{"formula": "yttrium indium selenide (Y5InSe4)", "sg": "I4/m, tetragonal", "case": "neutral vacancy on the yttrium sublattice (next to 1 In and 5 Se), cell size N_atoms = 30", "xc": "r2SCAN+SOC", "density of states N(E) averaged over approximately E_F ± 0.4 eV [states/eV per atom]": 0.295}
{"formula": "intermetallic Ir2AuZn3 (101) surface", "sg": "P4/mmm, tetragonal", "case": "11.6 Å thin film", "xc": "r2SCAN+SOC", "WF [eV]": 4.4}
{"formula": "intermetallic PtPd3", "sg": "I4/mmm, tetragonal", "case": "neutral vacancy on the palladium sublattice (site 1 of 2), palladium-rich, 32 atoms/cell", "xc": "HSE06", "remark": "doubtful: it includes the strain energy of another functional's geometry", "formation enthalpy [eV]": 1.2}
{"formula": "InGa3N4", "sg": "I-42m", "xc": "MACE-MPA-0 (machine-learned potential)", "average volume per atom [Å³ per atom]": 13}
{"formula": "titanium rhodium nitride (Ti2RhN)", "sg": "R-3m, rhombohedral", "case": "phosphorus-on-nitrogen substitution, 1/7 substitution", "xc": "r²SCAN", "unit-cell edge length a [Å]": 2.994, "lattice parameter c [Å]": 19.71, "average distance from the impurity site to the 6 nearest atoms [Å]": 2.291, "change in average atomic volume [%]": 3.666}
{"formula": "barium bismuth iodide (Ba2BiI)", "sg": "R-3m, rhombohedral", "xc": "PBEsol", "remark": "without LO-TO splitting", "highest optical phonon frequency at Γ [cm^-1]": 102}
{"formula": "cadmium oxide (CdO)", "sg": "P63/m, hexagonal", "case": "(0001)-oriented surface, 5.6 Å thin film", "xc": "HSE06", "valence band maximum below the vacuum level [eV]": 6.4}
{"formula": "zirconium iron silicide (Zr3FeSi3)", "sg": "C2/m, monoclinic", "xc": "HSEsol", "density of states N(E) averaged over approximately E_F ± 0.4 eV [states/eV per atom]": 0.314}
{"formula": "D022 niobium trialuminide", "case": "bismuth-on-niobium substitution, 1/9 substitution", "xc": "optB88-vdW", "remark": "doubtful: it includes the strain energy of another functional's geometry", "energy of substitution [eV]": 5.5}
{"formula": "calcium palladium manganese germanide (CaPdMnGe2)", "sg": "I-4m2, tetragonal", "case": "(100)-oriented surface, 4.1 Å thin film", "xc": "HSE06", "calculated E_g [eV]": 0.0}
{"formula": "Ga6Al2N5P3", "sg": "Pm, monoclinic", "case": "carbon-on-phosphorus substitution (site 1 of 3), 1/6 substitution", "xc": "r²SCAN", "unit-cell edge length a [Å]": 5.913, "b-axis length [Å]": 3.318, "lattice parameter c [Å]": 11.12, "average distance from the impurity site to the 4 nearest atoms [Å]": 2.007, "change in average atomic volume [%]": -3.384}
{"formula": "silver aluminum sulfide (AgAlS2)", "sg": "P3m1, trigonal", "measured": "a = 3.5, c = 6.84 Å (diffraction); AgAlS2 (chalcopyrite, I-42d): density = 3.94 g/cm³", "xc": "HSE06", "unit-cell edge length a [Å]": 3.515, "lattice parameter c [Å]": 6.852, "ρ_calc [g/cc]": 4.507, "mean NN distance [Å]": 2.411, "mean Al–neighbor distance (6 nearest neighbors) [Å]": 2.417}